DFT results

Crystal, Symmetry, System, Method, Remark, Result, lab value
rock-salt PbTe, Fm-3m, -, DFT (PBEsol), -, volume per atom 33 Å³/atom, "volume 33.36 Å³/atom (120 K, diffraction)"
orthorhombic Re-Al compound ReAl6, Cmcm, "ε_[100] = +2.4%, uniaxial", DFT (PBEsol), -, electronic DOS in a window of about ±0.4 eV centered on the Fermi energy 0.245 states/eV per atom, -
Mg4MnCdTl, P-1, -, DFT (PBE), -, lattice constant a 6.207 Å; lattice parameter b 7.284 Å; c-axis length 8.082 Å, -
PbSrZr2O6, Cmmm, -, WC, -, ΔHf -3.1 eV/atom, -
theta-Al2O3, -, -, PBE+D3, -, volume per atom 9 Å³/atom, volume 9.37 Å³/atom (diffraction)
NbMn2P12, C2/c, -, DFT (PBE), -, lattice constant a 16.11 Å; lattice parameter b 5.790 Å; c-axis length 10.69 Å; lattice parameter β (conventional cell) 115.7 deg, -
WTiS3Se, P3m1, -, DFT (r2SCAN), doubtful: it includes the strain energy of another functional's geometry, ΔHf -1.0 eV/atom, -
cubic ZnHF, F-43m, -, PET-OMat-S (machine-learned potential), -, volume per atom 10 Å³/atom, -
orthorhombic LiHS, Pmc21, "ε_[010] = -1%, uniaxial", DFT (PBEsol), without LO-TO splitting, highest phonon wavenumber at q = 0 (without LO–TO splitting) 2570 cm⁻¹, -
orthorhombic tungsten sulfide (WS3), Imma, "+2% biaxial strain in (010), no Poisson relaxation", optB88-vdW, -, theoretical band gap 0.0 eV, -
rhombohedral Rh-Pt compound RhPt, R-3m, "biaxial ε∥ = -1.6%, (0001) plane", DFT (PBE), doubtful, strain energy 11.57 meV/atom, -
orthorhombic chromium iron oxide (Cr3FeO6), Cmc21, -, PBE+U, -, volume per atom 10 Å³/atom, -
K2Zn3N2Te, P6/mmm, at 1 GPa, PET-MAD-S 1.6 (machine-learned potential), -, volume per atom 25 Å³/atom, -
HfMoS5, Pmn21, -, DFT (PBE), -, electronic DOS in a window of about ±0.4 eV centered on the Fermi energy 0.429 states/eV per atom, -
hexagonal CdKCO3F, P-6m2, -, PBEsol+D3(BJ), -, average ε∞ 2.845; long-wavelength refractive index n∞ averaged over polarisation directions 1.687, -
Zr3Mo4CrN8, P3m1, -, PET-OMat-S (machine-learned potential), without LO-TO splitting, highest phonon wavenumber at q = 0 (without LO–TO splitting) 567 cm⁻¹, -
Fe3SSe2, P-3m1, -, DFT (PBE), -, mass per unit volume 6.619 g/cm³; average nearest-neighbor distance 2.419 Å; lattice constant a 3.601 Å; c-axis length 15.97 Å, -
rhombohedral zinc indium chromium oxide (Zn3InCrO6), R3m, -, PBE+U, -, ΔHf -1.9 eV/atom, -
monoclinic Zn5PbS3Se3, Cm, lattice fixed to that of PbCd5S3Se3, DFT (LDA), -, "theoretical direct gap Eg,dir 1.380 eV", -
tetragonal barium copper ruthenium arsenide (BaCuRuAs2), I-4m2, "ε_[001] = +2%, uniaxial", DFT (PBE), -, electronic DOS in a window of about ±0.2 eV centered on the Fermi energy 0.760 states/eV per atom; strain energy 1.204 meV/atom; σ_uniaxial (tensile > 0) 0.895 GPa, -
tetragonal barium calcium tungsten oxide (Ba2CaWO6), I4/m, "-4.5% biaxial strain in (110), no Poisson relaxation", DFT (PBEsol), -, "theoretical direct gap Eg,dir 3.062 eV", "unstrained Ba2CaWO6 (I4/m): band gap 3.6 eV (powder, diffuse reflectance)"
Hf3S5Te, -, "two-dimensional (2D) nanosheet, strained +3% along both in-plane axes", DFT (PBE), -, ionization potential (IP) 6.1 eV, -
rock salt ZrN, Fm-3m, -, DFT (r2SCAN), -, electronic DOS in a window of about ±0.2 eV centered on the Fermi energy 0.322 states/eV per atom; average electron speed at the Fermi level 10.51 10⁵ m/s; isotropic shear modulus μ (Hill approximation) 156.6 GPa; aggregate Young's modulus Y (VRH) 392.4 GPa; single-crystal elastic constant C11 558.4 GPa; single-crystal elastic constant C12 117.5 GPa, "shear modulus 159 GPa (NaCl type), Young's modulus 510 GPa (fcc), C11 471 GPa (295 K, neutron scattering), C12 88 GPa (rock salt)"
orthorhombic GeSi5, Pmma, under 1.5 GPa, GFN1-xTB (tight binding), -, volume per atom 22 Å³/atom, -